According to HSE06, CGe3Si6 [Imm2] has an energy of formation of 0.25 eV/atom. According to r²SCAN, HfZr3Cu2 [P4mm] has a density of states within about 0.2 eV of the Fermi level of 0.535 states/eV per atom. At the GGA-PBEsol level, BaBi5 [C2/m] shows a density of states within about 0.4 eV of the Fermi level of 0.529 states/eV per atom. At the r²SCAN level, Ca4CuZn [P4/mmm] shows a phonon-limited resistivity at 300 K of 19.6 μΩ cm. According to GGA-PBEsol, GaAl5N5P [P3m1] (biaxial ε∥ = +1%, (0001) plane) (remark: doubtful) has a resistivity from phonons at 300 K (in the basal plane) of 189.0 μΩ cm, a resistivity from phonons at 300 K (along c) of 832.9 μΩ cm, an electron-phonon coupling constant λ of 0.752 and an electrons' mean free path at 300 K of 4.572 nm. At the r²SCAN level, SrCa2S3 [P-3m1] shows a hole mass (harmonic mean over directions) of 0.538 m_e. At the LDA level, 1T-tantalum disulphide (biaxial ε∥ = +1.2%, (0001) plane) shows a density of states within about 0.2 eV of the Fermi level of 0.512 states/eV per atom, a mean Fermi velocity of 5.238 10⁵ m/s, an energy relative to the unstrained cell of 3.637 meV/atom and a mean in-plane stress, positive in tension of 2.450 GPa. At the PET-MAD-S 1.6 (machine-learned potential) level, ZnCdO2 [P-4m2] shows a mean lattice thermal conductivity at 300 K of 20.40 W/(m K), a lattice thermal conductivity across the c axis at 300 K of 23.30 W/(m K), a lattice thermal conductivity along the c axis at 300 K of 14.61 W/(m K) and a mean lattice thermal conductivity at 300 K with a single isotope of each element of 21.77 W/(m K). According to PET-OMat-S (machine-learned potential), hexagonal digallium trisulfide (biaxially strained by +2% in the (11-20) plane, cell otherwise fixed) has an energy relative to the unstrained cell of 4.619 meV/atom and a mean in-plane stress, positive in tension of 1.534 GPa. According to LDA, Hf3BN2 [Immm] (remark: doubtful: it includes the strain energy of another functional's geometry) has an energy of formation of -1.71 eV/atom. According to GGA-PBEsol, CSi9 [I-4] has a mean electron mass of 0.26 m_e. According to HSE12s, BaSbO3 [R-3] has a calculated smallest direct gap of 2.853 eV. Experimentally, BaSbO3 (breathing-distorted cubic perovskite, Fm-3m) has a smallest direct gap of 2.54 eV (powder, 300 K, diffuse reflectance spectroscopy). At the mBEEF level, ScBiO3 [Cc] (+3% biaxial strain in the (100) plane, other dimensions held) shows a calculated smallest direct gap of 3.414 eV. At the HSE06 level, CsPbBr3 [Cmcm] shows a calculated smallest direct gap of 3.686 eV. According to rVV10, TiP2O6F2 [P-3m1] (biaxial ε∥ = -1.5%, (0001) plane) has a lowest optical phonon at the zone centre (negative if imaginary) of -102.9 cm⁻¹. At the MS-B86bl level, Ta (elemental tantalum) [Im-3m] (biaxial ε∥ = -1.5%, (111) plane) shows a volume of 17.5 Å³/atom. As measured, unstrained Ta (Im-3m) has a volume of 18.01 Å³/atom (diffraction). At the MACE-MPA-0 (machine-learned potential) level, CaAg2SiSTe3 [Cm] shows a shear modulus (Hill average) of 7.62 GPa, a Young's modulus (Hill average) of 21.09 GPa, a Poisson's ratio (Hill average) of 0.383, a longitudinal speed of sound in a polycrystal of 2.906 km/s, a transverse speed of sound in a polycrystal of 1.264 km/s and an elastic Debye temperature of 136.2 K. At the r²SCAN level, GaAl3N2Bi2 [Cmm2] shows a lowest optical phonon at the zone centre (negative if imaginary) of -92.27 cm⁻¹. At the LDA level, Ti3Mo3Ge2Si [P-62m] (-1% [0001] uniaxial strain) shows a calculated band gap of 0.00 eV. According to GGA-PBEsol, BaCuSn3 [I4mm] (+1% biaxial strain in the (100) plane) has a lowest optical phonon at the zone centre (negative if imaginary) of 64.50 cm⁻¹. According to HSE06, TiPtAuLi [I-4m2] has a density of states within about 0.2 eV of the Fermi level of 0.500 states/eV per atom and a mean Fermi velocity of 6.767 10⁵ m/s. According to SevenNet-0 (machine-learned potential), LiHf4InC2 [P-6m2] (remark: without LO-TO splitting) has a top optical phonon of 510 cm-1. At the HSE06 level, Cu4SSeTe2 [P3m1] shows a density of states within about 0.2 eV of the Fermi level of 0.548 states/eV per atom. At the r²SCAN+SOC level, Zr5Zn [P4/mmm] shows a volume of 21.8 Å³/atom.